LAK gives Li2GeSe3 (space group Imm2) a cell volume per atom of 24.3 Å^3/atom.

PET-OMAD-S (machine-learned potential) predicts that V4SiGe3 (space group No. 146) has a cell volume per atom of 13.7 Å^3/atom.

HSE predicts that Ag2ZnSiS2Se2 (space group No. 42) has a cell volume per atom of 22.7 Å^3/atom.

GGA-PBEsol predicts that CsAgAsCl6 (space group No. 5) (uniaxial strain ∥ [001]: +1%) has a cell volume per atom of 32.7 Å^3/atom.

SevenNet-0 (machine-learned potential) gives Sr3Ca3Pt3Ag2Au (space group No. 5) a cell volume per atom of 26.8 Å^3/atom.

GGA-PBEsol predicts that rock-salt scandium monoselenide (biaxial ε_∥ = +0.75%, (110) plane) has a cell volume per atom of 19.8 Å^3/atom. As measured, unstrained ScSe (Fm-3m) has a volume of 20.09 Å³/atom (diffraction).

GFN1-xTB (tight binding) gives GaAl3PAs3 (space group No. 156) a cell volume per atom of 22.0 Å^3/atom.

PET-OMat-S (machine-learned potential) gives Na2PbI4 (space group No. 65) (biaxial ε_∥ = -1.2%, (001) plane) a cell volume per atom of 40.0 Å^3/atom.

r²SCAN gives zirconium monogermanide (space group No. 194) a cell volume per atom of 21.5 Å^3/atom.

PET-OMAD-S (machine-learned potential) gives Ti2Ta4N3 (space group No. 8) a cell volume per atom of 12.7 Å^3/atom.

SOGGA gives In2Si2O7 (space group C2/m) (+1% uniaxial strain along [001]) a cell volume per atom of 12.0 Å^3/atom. Measurements on unstrained In2Si2O7 (C2/m) find a volume of 11.89 Å³/atom (300 K, diffraction).

r2SCAN+D3(BJ)-ATM gives Hf2TiSSe5 (space group No. 8) (pressurized to 6 GPa) a cell volume per atom of 21.1 Å^3/atom.

HSE predicts that Rb2LiBi (space group No. 63) (biaxial ε_∥ = +2%, (001) plane) has a cell volume per atom of 42.7 Å^3/atom.

GGA-PBEsol gives W5Ti3 (space group P-4m2) a cell volume per atom of 15.8 Å^3/atom.

OFR2 predicts that YCo2P2 (space group I4/mmm) (-1.6% biaxial strain in the (100) plane) has a cell volume per atom of 13.2 Å^3/atom.

GGA-PBEsol predicts that D022 VPt3 (biaxial ε_∥ = +1%, (100) plane) has a cell volume per atom of 14.5 Å^3/atom. In experiments on unstrained VPt3 (I4/mmm), the volume is 14.58 Å³/atom (diffraction).

GGA-PBEsol gives Zn6S3Se2Te (space group P31m) a cell volume per atom of 21.6 Å^3/atom.

DFT-LDA predicts that CdZn2SeTe2 (space group No. 3) has a cell volume per atom of 24.6 Å^3/atom.

r²SCAN gives stannite copper manganese tin sulfide (space group No. 121) (biaxial ε_∥ = +0.5%, (110) plane) a cell volume per atom of 20.4 Å^3/atom.

r2SCAN+SOC gives Ta2NbRu (space group No. 123) a cell volume per atom of 16.6 Å^3/atom.

HISS predicts that YTiAl4 (space group No. 216) has a cell volume per atom of 17.9 Å^3/atom.

DFT-LDA predicts that Al4N2PSb (space group No. 6) has a cell volume per atom of 15.7 Å^3/atom.

r2SCAN+SOC predicts that Hf3TaAl2C2 (space group No. 156) has a cell volume per atom of 15.8 Å^3/atom.

r²SCAN gives ScTaC2 (space group No. 160) a cell volume per atom of 12.3 Å^3/atom.